First-principles data

Calculations on ZnLiAgS$_2$ in I$\bar{4}$m2, #119 with PET-OMat-S (machine-learned potential) (remark: without LO-TO splitting) yield an ω$_{max}$(Γ) of 438 cm^-1.

Calculations on ZnFeAsCl in Cm, #8 (+2.4% biaxial strain parallel to (001)) with LAK yield a maximum local spin moment of 3.417 Bohr magnetons.

With GW (G0W0 from PBE), we obtain for Sc$_2$Ge$_2$Te$_5$ in P$\bar{3}$m1, #164 a computed E$_g$ of 1.1 eV.

With DFT-LDA, we obtain for Co$_2$Si in Pnma, #62 (nonmagnetic calculation) a mean density of states in a window of roughly ±0.4 eV centred on E$_F$ of 1.062 states/eV per atom.

With DFT (PBEsol), we obtain for SnTi$_2$SrS$_6$ in P4/mmm, #123 (pressure: 4 GPa) a relative volume change of -4.249 %.

With PET-OMAD-S (machine-learned potential), we obtain for C in Fd-3m a Voigt–Reuss–Hill shear modulus of 470.6 GPa, a VRH-averaged elastic modulus E of 1030 GPa, an elastic constant C$_{11}$ of 958.8 GPa, an elastic constant C$_{12}$ of 156.4 GPa, an elastic constant C$_{44}$ of 523.5 GPa and a polycrystalline Poisson's ratio ν (Hill average) of 0.095. In experiments on C (Fd-3m), the shear modulus is 540 GPa (diamond), the Young's modulus is 1200 GPa (diamond, natural diamond), the C11 is 1079 GPa (single crystal, 300 K), the C12 is 125 GPa (diamond, 300 K), the C44 is 576 GPa (diamond, single crystal, 298 K, adiabatic) and the Poisson's ratio is 0.07 (diamond, CVD).

Calculations on B2Al4PAs5 in Cm with DFT (PBEsol) (remark: doubtful: the gap is so narrow that the bands may be inverted) yield a conduction-band effective mass of 0.29 m₀.

With SevenNet-0 (machine-learned potential), we obtain for Al$_2$CaSi$_2$ in P$\bar{3}$m1, #164 (+3% biaxial strain parallel to (0001)) a lowest optical phonon frequency at Γ (imaginary shown as negative) of 82.37 cm^-1.

Calculations on TaVSi$_2$ in Pmmm, #47 with DFT-LDA yield a mean density of states in a window of roughly ±0.2 eV centred on E$_F$ of 0.582 states/eV per atom and an average Fermi velocity of 5.225 10⁵ m/s.

Calculations on Se$_3$Cl$_2$ in P2$_1$/c, #14 (-1.2% strain applied along the [100] axis) with r2SCAN+D3(BJ) yield a lattice parameter along the a axis of 6.881 angstrom, a unit-cell edge length b of 7.961 angstrom, a c-axis lattice parameter of 10.83 angstrom, a volumetric mass density of 3.932 g/cm3, a mean NN distance of 2.301 angstrom and a shortest bond length from Se to its first coordination sphere of 2.222 angstrom.

Calculations on Zn$_3$MnSeTe$_3$ in Amm2, #38 (pressure: 4 GPa) with DFT (PBE) yield a maximum local spin moment of 4.071 Bohr magnetons.

With DFT (PBEsol), we obtain for AlGaN$_2$ in P3m1, #156 (+2% strain applied along the [0001] axis) a lattice parameter along the a axis of 3.135 angstrom, a c-axis lattice parameter of 10.38 angstrom, a volumetric mass density of 4.685 g/cm3, a mean NN distance of 1.921 angstrom, a shortest bond length from Al to its first coordination sphere of 1.909 angstrom and a longest center-to-vertex distance in the Al coordination polyhedron of 1.918 angstrom.